First-principles data

Experimentally, unstrained YC2 (I4/mmm) has a volume of 13.95 Å³/atom (diffraction).
Task: estimate the DFT-PBEsol result for tetragonal yttrium dicarbide ([110] axis strained uniaxially by +1%).
Answer: V/N 13.6 A^3/atom

Task: estimate the r2SCAN+D4 result for Cu2O2Sr (space group I4_1/amd) ([110] axis strained uniaxially by -1.6%).
Answer: static k value 13.0

Q: What does DFT-r2SCAN give for dhcp palladium ([11-20] axis strained uniaxially by +0.8%)?
A: The wavenumber of the lowest-lying optical phonon at the Brillouin zone centre (negative if imaginary) is 46.33 cm-1.

As measured, HgTe (F-43m) at ambient pressure has a = 6.43 Å (300 K) and a density of 8.17 g/cm³.
Q: What does DFT-PBEsol give for zinc-blende mercury telluride (at p = 8 GPa)?
A: The a-axis lattice constant is 6.225 Å, the ρ_calc is 9.037 g/cm3, the average nearest-neighbor distance is 2.695 Å, the shortest Hg nearest-neighbour distance is 2.695 Å, the longest Hg bond length in the first coordination shell is 2.695 Å and the relative volume variation is -12.58 %.

Q: What does HSEsol give for BPd2 (space group Pnnm) ([001] axis strained uniaxially by +2%) (remark: without LO-TO splitting)?
A: The highest Γ-point phonon frequency is 587 cm-1.

Q: What does DFT-PBEsol give for RhRu2Ta (space group I-4m2)?
A: The single-crystal elastic constant C13 is 232.8 GPa, the single-crystal elastic constant C33 is 436.8 GPa, the single-crystal elastic constant C44 is 198.0 GPa, the direction-averaged Drude plasma frequency is 5.891 eV, the free-carrier plasma energy in the ab plane is 5.980 eV and the ħω_p,c is 5.707 eV.

Q: What does DFT (LDA) give for Sb2SnTe4 (space group R-3m) ((0001) in-plane biaxial strain of -1.2%)?
A: The strain energy per atom is 2.184 meV per atom and the ⟨σ∥⟩ (tension positive) is -0.941 GPa.

Task: estimate the optB86b-vdW result for AlAsCa (space group I4/mmm).
Answer: density of states within about 0.2 eV of the Fermi energy 0.520 states/eV per atom

In the lab, unstrained AgAlSe2 (I-42d) shows a volume of 23.83 Å³/atom (diffraction).
Task: estimate the DFT-r2SCAN result for AgAlSe2 (space group P3m1) (+1.5% uniaxial strain along [1-100]).
Answer: V/N 21.5 A^3/atom

Q: What does DD-RSH-CAM+SOC give for C3Sr2 (space group Pnnm)?
A: The calculated Eg (direct) is 2.716 eV.

Experiment gives SiO2 (C2/c) a volume of 12.67 Å³/atom (298 K, diffraction).
Q: What does r2SCAN+D3(BJ)-ATM give for moganite (SiO2) (space group C2/c)?
A: The V/N is 12.3 A^3/atom.

Task: estimate the r2SCAN-L result for C2SiTi (space group R3m).
Answer: calculated Eg 1.42 eV

Task: estimate the r2SCAN+D3(BJ) result for AsSiTe2Ti2 (space group P-4m2).
Answer: density of states within about 0.2 eV of the Fermi energy 0.326 states/eV per atom

Task: estimate the MACE-MPA-0 (machine-learned potential) result for AgCuZnGeTe4 (space group I-4) (+0.75% biaxial strain in the (001) plane).
Answer: wavenumber of the lowest-lying optical phonon at the Brillouin zone centre (negative if imaginary) 39.37 cm-1

Q: What does DFT-r2SCAN give for MgB2C2 (space group Pnnm) (+3.6% shear strain between [010] and [001]) (remark: without LO-TO splitting)?
A: The highest Γ-point phonon frequency is 1165 cm-1.

Q: What does DFT-HSE06 give for CoFeNi4Ta2 (space group Cmmm) (remark: doubtful: the cell isn't fully relaxed)?
A: The V/N is 12.8 A^3/atom.